Computed values

We ran r2SCAN on trigonal Li3IrAl2 (#164) and found that its ΔH_f is -0.48 eV per atom. When 2H-LiNbSe2 is calculated with r2SCAN, the ΔH_f is -1.24 eV per atom. We ran r2SCAN+rVV10 on tetragonal GaHf2SbTe2 (#115) and found that its ΔH_f is -0.75 eV per atom. We ran r2SCAN+rVV10 on orthorhombic CsTh2S6 (#71) and found that its ΔH_f is -1.82 eV per atom. We ran r2SCAN+rVV10 on tetragonal Li2Be2SiAs (#99) and found that its ΔH_f is -0.29 eV per atom. When Ca2GaAlSi2 (P-6m2) is calculated with r2SCAN+rVV10, the ΔH_f is -0.50 eV per atom. When tetragonal HfSiS (#129) is calculated with PBEsol, the ΔH_f is -1.25 eV per atom. When Hg2SeCl2 (I-4m2) is calculated with r2SCAN+rVV10, the ΔH_f is -0.55 eV per atom. We ran r2SCAN+rVV10 on trigonal Ti(SeO3)2 (#143) and found that its ΔH_f is -1.64 eV per atom. When hexagonal RbYTe2 (#194) is calculated with HSE06, the ΔH_f is -1.61 eV per atom. When CsZnBi (P213) is calculated with PBE, the ΔH_f is -0.23 eV per atom. We ran r2SCAN on tetragonal indium monoxide (#139) and found that its ΔH_f is -1.55 eV per atom. When Yb2GaSi2 (P4/mbm) is calculated with r2SCAN, the ΔH_f is -0.62 eV per atom. We ran r2SCAN on KPdPb (P4/nmm) and found that its ΔH_f is -0.33 eV per atom. When trigonal Ti4SnC3 (#156) is calculated with r2SCAN, the ΔH_f is -0.90 eV per atom. When ScAlF6 (R-3) is calculated with r2SCAN, the ΔH_f is -4.07 eV per atom. We ran r2SCAN+rVV10 on orthorhombic InSnBr3 (#63) and found that its ΔH_f is -0.78 eV per atom. When rhombohedral Li2MgGa3 (#166) is calculated with r2SCAN, the ΔH_f is -0.27 eV per atom. When triclinic tungsten oxytribromide (#2) is calculated with r2SCAN+rVV10, the ΔH_f is -1.08 eV per atom. In experiments on WOBr3 (phase not stated), the formation enthalpy is -527 kJ/mol (single crystal). When MgIn (P4/mmm) is calculated with r2SCAN, the ΔH_f is -0.14 eV per atom. We ran r2SCAN+rVV10 on tetragonal NbICl4 (#79) and found that its ΔH_f is -1.31 eV per atom. When cubic Sc3TlC (#221) is calculated with r2SCAN, the ΔH_f is -0.76 eV per atom. When tetragonal YAg2 (#139) is calculated with r2SCAN+rVV10, the ΔH_f is -0.31 eV per atom. Experimentally, YAg2 (I4/mmm) has a formation enthalpy of -79.8 kJ/mol (high-temperature direct synthesis calorimetry). When tetragonal Ba2H2Te (#139) is calculated with r2SCAN+rVV10, the ΔH_f is -1.25 eV per atom.